First-principles data

PBE0 predicts that filled skutterudite PrRu4P12 has a bulk modulus K of 187 GPa. As measured, PrRu4P12 (Im-3) has a bulk modulus of 207 GPa (filled skutterudite).

r2SCAN+rVV10 gives pyrite-type platinum diantimonide a bulk modulus K of 123 GPa.

revPBE+D3 gives L12 trinickel aluminide a bulk modulus K of 207 GPa. Experimentally, it has a bulk modulus of 165 GPa (powder, energy-dispersive XRD in diamond anvil cell).

vdW-DF-cx predicts that titanium(III) oxide chloride (space group Pmmn, orthorhombic) has a bulk modulus K of 33 GPa. In the lab, it shows a bulk modulus of 31 GPa (orthorhombic layered oxyhalide, ambient-pressure phase, 300 K, synchrotron x-ray powder diffraction).

DFT (LDA) predicts that rock-salt RbCl (space group Fm-3m) has a bulk modulus K of 22 GPa. As measured, it has a bulk modulus of 15.6 GPa (ultrasonic).

vdW-DF3-opt2 gives gray arsenic a bulk modulus K of 48 GPa. In experiments on As (R-3m), the bulk modulus is 41.2 GPa (single crystal, single-crystal X-ray diffraction in helium at room temperature).

r2SCAN0 gives terbium iron garnet (TbIG) a bulk modulus K of 179 GPa.

r2SCANh predicts that barium chromate(VI) (space group Pnma, orthorhombic) has a bulk modulus K of 56 GPa. Experiment gives BaCrO4 (Pnma) a bulk modulus of 53 GPa (high-pressure X-ray diffraction in methanol-ethanol).

RPBE gives B2 NiAl (space group Pm-3m) a bulk modulus K of 151 GPa. Experiment gives it a bulk modulus of 158 GPa.

PBEsol, Reuss's bound at 300 K, on the crystal relaxed again in that gives α-silver gallate (space group R-3m, rhombohedral) a bulk modulus K of 145 GPa. Experiment gives it a bulk modulus of 172 GPa (delafossite, powder, high-pressure X-ray diffraction).

LAK predicts that altaite (lead monotelluride) has a bulk modulus K of 36 GPa. Experiment gives it a bulk modulus of 41 GPa (rock-salt).

optB88-vdW predicts that Cd2SiO4 (space group Fddd) has a bulk modulus K of 120 GPa. In experiments on it, the bulk modulus is 119.2 GPa (single crystal, 298 K, single-crystal X-ray diffraction in a diamond-anvil cell to 9.51 GPa).